Simulation summary

Calculations on Mg2AgCd (space group Fm-3m) with WC yield a mean atomic volume of 19.0 Å^3/atom.
With PBE, we obtain for ordered Si₀.₅Ge₀.₅ (space group P3m1, No. 156) a mean atomic volume of 22.1 Å^3/atom.
Calculations on ordered Cd₀.₅Zn₀.₅S (space group P3m1, No. 156) (under uniaxial strain of +2% in the [11-20] direction) with Stillinger-Weber (force field) yield a mean atomic volume of 22.4 Å^3/atom.
With LDA, we obtain for CoNiB₂ (space group I-4m2, No. 119) a mean atomic volume of 7.6 Å^3/atom.
With LDA, we obtain for ordered In₀.₅Al₀.₅P₀.₅Sb₀.₅ (space group P3m1, No. 156) a mean atomic volume of 26.3 Å^3/atom.
With PBEsol, we obtain for ordered Ga₀.₈₇₅Al₀.₁₂₅P₀.₃₇₅As₀.₆₂₅ (space group Cm, No. 8) a mean atomic volume of 21.7 Å^3/atom.
Calculations on ordered Ba₀.₅Ca₀.₅FCl (space group P4mm, No. 99) (under uniaxial strain of +0.8% in the [001] direction) with LDA yield a mean atomic volume of 18.8 Å^3/atom.
With RPBE, we obtain for Al₅Ir (space group R-3c, No. 167) (biaxial ε∥ = +1.6%, (0001) plane) a mean atomic volume of 15.5 Å^3/atom.
In the lab, TeO2 (P43212) shows a volume of 14.70 Å³/atom (diffraction). With PBEsol, we obtain for paratellurite (tellurium dioxide) a mean atomic volume of 14.4 Å^3/atom.
Calculations on MoNb₂HfN₄ (space group P2/m, No. 10) (biaxial ε∥ = +2%, (001) plane) with PBEsol yield a mean atomic volume of 11.0 Å^3/atom.
In the lab, Ru (P63/mmc) shows a volume of 13.55 Å³/atom (diffraction). Calculations on ruthenium metal (space group Fm-3m, No. 225) with PBEsol yield a mean atomic volume of 13.4 Å^3/atom.
Calculations on ordered AlSb₀.₂₅As₀.₇₅ (space group P-43m, No. 215) (biaxial ε∥ = +0.75%, (001) plane) with PBE yield a mean atomic volume of 25.3 Å^3/atom.
With r2SCAN+D3(BJ), we obtain for Al₃B₅N₈ (space group P3m1, No. 156) a mean atomic volume of 10.1 Å^3/atom.
Measurements on InPO4 (Cmcm) find a volume of 11.75 Å³/atom (diffraction). With MACE-MPA-0 (machine-learned potential), we obtain for InPO4 (space group P3121) a mean atomic volume of 15.5 Å^3/atom.
Calculations on GaScN2 (space group P4/mmm) with PBE yield a mean atomic volume of 10.8 Å^3/atom.
Experiment gives LiTaO3 (R3c) a volume of 10.57 Å³/atom (293 K, diffraction). With MACE-MPA-0 (machine-learned potential), we obtain for lithium tantalate (space group Cmcm, No. 63) a mean atomic volume of 14.8 Å^3/atom.